Simulation summary

| crystal | space group | system | expt. | theory | remark | result |
|---|---|---|---|---|---|---|
| GeBiSbTe₄ | C2/m | -0.5% (010) biaxial strain | - | PBEsol | - | volume 29.4 Å³/atom |
| Ba₂CdHgSe₄ | Pmn2₁ | - | - | MACE-MPA-0 (machine-learned potential) | - | lowest optical phonon at the zone centre (negative if imaginary) 20.38 cm⁻¹ |
| Mo3ReS5Se3 | Pm | -1.5% biaxial strain in the (001) plane | - | GFN1-xTB (tight binding) | doubtful: it relaxed to a cell whose proportions differ from the given one's by over 8% | volume 18.0 Å³/atom |
| NiCu | R-3m | on the lattice of TiCu | - | PBEsol | - | mean distance to the nearest neighbour 2.660 Å; mean distance from the Ni site to its 12 nearest neighbours 2.695 Å |
| tetragonal BaO₂ | - | -1% (110) biaxial strain | unstrained BaO2 (tetragonal CaC2 type, I4/mmm): a = 3.815, c = 6.851 Å (298 K); unstrained BaO2 (tetragonal, I4/mmm): density 5.43 g/cm³ | PBE | - | lattice constant a 3.828 Å; lattice constant c 6.854 Å; density 5.601 g/cm³; mean distance to the nearest neighbour 1.891 Å; shortest distance from Ba to its first shell of neighbours 2.679 Å; longest distance from Ba to its first shell of neighbours 2.830 Å |
| NiVTe₄ | P2₁/m | uniaxial strain ε = -1.2% along [010] | - | MACE-MPA-0 (machine-learned potential) | - | volume 25.8 Å³/atom |
| CoPtNi₆ | P4/mmm | - | - | PBEsol | - | volume 11.0 Å³/atom |
| Ga₂PAs | P3m1 | - | - | SevenNet-l3i5 (machine-learned potential) | - | volume 22.2 Å³/atom |
| ScAlO₃ | R3 | 50% unlike-species pairs, R3 ordering | ScAlO3 (Pnma): volume 9.30 Å³/atom (293 K, diffraction) | MACE-MPA-0 (machine-learned potential) | - | volume 10.3 Å³/atom |
| Mg₂SSe | P3m1 | - | - | GW (G0W0@PBE) | - | calculated band gap 4.43 eV |
| Cd₃ZnSe₂Te₂ | Cm | -3% uniaxial deformation along [001], cell otherwise fixed | - | r2SCAN | doubtful | energy relative to the unstrained cell 7.096 meV/atom |
| In2Ga3AlP6 | Cm | - | - | r2SCAN | doubtful: the average over energy may be far from the value at the Fermi level itself, and can even change the other way | density of states within about 0.4 eV of the Fermi level 0.228 states/eV per atom |
| IrCoAl4 | Cmmm | -1.5% uniaxial strain along [100] | - | PBEsol | - | longest distance from Ir to its first shell of neighbours 2.668 Å; mean transverse strain 0.359 % |
| rock-salt GaN | Fm3̄m | -1.5% (001) biaxial strain | unstrained GaN (P63mc): volume 11.52 Å³/atom (diffraction) | LDA | - | volume 9.1 Å³/atom |
| Ta₂WSi₆ | C222 | - | - | PET-OMat-S (machine-learned potential) | without LO-TO splitting | highest zone-center phonon 416 cm-1 |
| ilmenite-type CdSnO₃ | - | - | - | PBE | - | volume 13.6 Å³/atom |
| TaNbP₂ | Imm2 | +2% (001) biaxial strain | - | PBE | - | lattice constant a 3.398 Å; lattice constant b 3.413 Å; lattice constant c 11.22 Å; density 8.569 g/cm³; mean distance to the nearest neighbour 2.546 Å; shortest distance from Ta to its first shell of neighbours 2.546 Å |
| KCdI₃ | Pm3̄m | - | - | PBEsol | without LO-TO splitting | highest zone-center phonon 120 cm-1 |
| Fe₂NF | P4̄m2 | P = 5 GPa | - | PBEsol | - | volume 9.4 Å³/atom |
| Ni₂AlAs | Pmn2₁ | - | - | PBE | - | longest distance from Al to its first shell of neighbours 2.818 Å |
| Mg3MnTe4 | P-4m2 | - | - | LDA | - | largest spin moment on one atom 3.906 μB |
| SnGe₆Si | R3m | -1% (112̄0) biaxial strain | - | PBEsol | - | volume 23.5 Å³/atom |
| MgCdS₂ | R3̄m | biaxially strained by +1.5% in the (0001) plane, cell otherwise fixed | - | PBE | - | mean distance to the nearest neighbour 2.690 Å; shortest distance from Cd to its first shell of neighbours 2.760 Å; longest distance from Cd to its first shell of neighbours 2.760 Å |
| Hf₃VSe₈ | - | 2D sheet, strained -0.8% along both in-plane axes | - | revPBE | doubtful | work function 5.06 eV |
| Mn₃AlC | Pm3̄m | moments aligned ferromagnetically | Mn3AlC (perovskite type, Pm-3m): ordered moment 1.25 μB (for Mn) | PBE | - | density of states within about 0.4 eV of the Fermi level 0.795 states/eV per atom; spin polarisation near the Fermi level -33.33 %; largest spin moment on one atom 1.442 μB |
| RuCo2PtSi8 | R3m | - | - | PET-OMat-S (machine-learned potential) | - | shear modulus (Hill average) 44.45 GPa; Young's modulus (Hill average) 121.4 GPa; elastic constant C11 203.6 GPa; elastic constant C12 105.9 GPa; elastic constant C13 131.2 GPa; elastic constant C33 212.6 GPa |
| MoAg | Cmmm | - | - | LDA | - | density of states within about 0.2 eV of the Fermi level 0.670 states/eV per atom; mean Fermi velocity 5.791 10⁵ m/s |
| MgAl₂SnO₆ | R32 | P = 4 GPa | - | LDA | - | electron effective mass 0.34 m_e |
| Li2H | P-3m1 | - | - | LDA | doubtful | lattice constant c 4.852 Å |
| MgCo₆P₄ | P6̄m2 | uniaxial strain ε = -1% along [0001] | - | r2SCAN | - | mean transverse strain 0.314 % |
| AgSb₃ | Pm3̄m | in the unit cell of AgBi₃ | - | PBEsol | - | density of states within about 0.2 eV of the Fermi level 0.779 states/eV per atom |
| tetragonal ZrOS | P4/nmm | +2% uniaxial strain along [110] | unstrained ZrOS (P213): volume 15.40 Å³/atom (diffraction) | MACE-MPA-0 (machine-learned potential) | - | volume 14.1 Å³/atom |